r2SCAN meta-GGA predicts that calcium magnesium nitride (P-3m1) has a calculated VBM–CBM gap of 2.78 eV. Measurements on CaMg2N2 (P-3m1) find a band gap of 3.2 eV (trigonal P-3m1, powder, 300 K, diffuse reflectance).
PET-MAD-S 1.6 (machine-learned potential) predicts that intermetallic V₃Cu₂ (I4/mmm) has a Hill-averaged shear modulus GH of 57.70 GPa, a Hill Young's modulus EH of 154.9 GPa, a C11 of 214.6 GPa, a C12 of 159.1 GPa, a C13 of 120.9 GPa and a C33 of 247.5 GPa.
DFT (PBEsol) gives ZnSc₂GeO₆ (R3) a hole effective mass (harmonic mean over directions) of 1.510 m_0, a Hill-averaged shear modulus GH of 65.40 GPa, a Hill Young's modulus EH of 171.7 GPa, a C11 of 293.6 GPa and a C12 of 151.5 GPa.
rVV10 gives Sn₃SSe₃Te₂ (P3m1) (cell parameters taken from Pt₃SSe₃Te₂) a N(E) within ~0.2 eV of EF of 0.406 states/eV per atom.
revTPSS predicts that Al4SeS3Cl4 (P1) (remark: doubtful) has a conduction-band effective mass of 0.51 m_0.
Hartree-Fock predicts that ThTeF2 (Pmmn) has a lowest zone-centre optic mode frequency (negative when imaginary) of 63.52 cm^-1.
DD-RSH-CAM gives double perovskite TaLa₂NaO₆ (sheared by +2.25% between the [010] and [100] axes) a calculated minimum direct band gap of 7.281 eV.
WC+SOC gives Ru2NiAl3 (P-3m1) (at 5 GPa) a N(E) within ~0.2 eV of EF of 0.228 states/eV per atom.
PET-MAD-S 1.6 (machine-learned potential) gives Mo₄S₇Te (R3m) an E_form of -0.75 eV atom⁻¹.
r2SCAN meta-GGA gives intermetallic Mg₂Co₃Ga (R-3m) (biaxial ε∥ = -2%, (0001) plane) a strain component in the direction normal to (0001) of 0.864 %.
r2SCAN meta-GGA gives Au₂Pt₄MnMgN₂ (I4/mmm) (cell parameters taken from MgMnNi₄Au₂N₂) a magnetic moment of 0.36 μ_B/atom.
r2SCAN meta-GGA predicts that AlBN₂ (P-4m2) (sheared by +1.5% between the [100] and [001] axes) has a total energy per atom referenced to zero strain of 1.285 meV/atom and a shear stress of 3.402 GPa.
TM gives Zr₂SiP₃ (P-4m2) (remark: doubtful: it includes the strain energy of another functional's geometry) an E_form of -1.02 eV atom⁻¹.
MVS predicts that barium titanium oxide (Ba₆TiO₈) (Fm-3m) has a conduction-band effective mass of 0.70 m_0.
vdW-DF2 gives MgCsRbBrCl₃ (I4mm) (remark: doubtful) a hole effective mass (harmonic mean over directions) of 3.040 m_0.
DFT-LDA predicts that Ba2SrSb2 (P-3m1) (remark: doubtful: the gap is so narrow that the bands may be inverted) has a conduction-band effective mass of 0.38 m_0.
Stillinger-Weber (force field) gives Hg3SSe2 (P3m1) a mean atomic volume of 27.1 Å^3/atom.
r2SCAN meta-GGA predicts that bismuth copper oxide (BiCuO₄) (Cmmm) (biaxial ε∥ = -0.5%, (001) plane) has a N(E) within ~0.2 eV of EF of 0.380 states/eV per atom, a total energy per atom referenced to zero strain of 0.425 meV/atom and a direction-averaged in-plane stress σip (positive for tension) of -1.235 GPa.
DFT (PBEsol) gives AlGa₄BN₆ (R3) (remark: without LO-TO splitting) a highest optical phonon frequency at Γ of 783 cm^-1.
HSE06 hybrid DFT gives barium zirconium lead oxide (BaZrPb₂O₆) (P4mm) a calculated VBM–CBM gap of 1.47 eV.
WC predicts that Ti₄SiSn (C2/m) (cell parameters taken from Ti₄AlSn) has a calculated VBM–CBM gap of 0.00 eV.
MACE-MPA-0+D3(BJ) (machine-learned potential) gives potassium beryllium arsenide (KBe₄As₃) (P4/mmm) a mean atomic volume of 16.5 Å^3/atom.
DFT-LDA predicts that copper niobium arsenide (Cu₂NbAs₂) (P-3m1) has an E_form of -0.09 eV atom⁻¹.
r2SCAN meta-GGA predicts that Ca3InO (Pm-3m) has a crystallographic density Dx of 3.624 g cm⁻³, a ⟨dNN⟩ of 2.633 Å, a unit-cell parameter a of 4.864 Å and a ⟨d⟩ from the Ca site to its 2 NNs of 2.432 Å.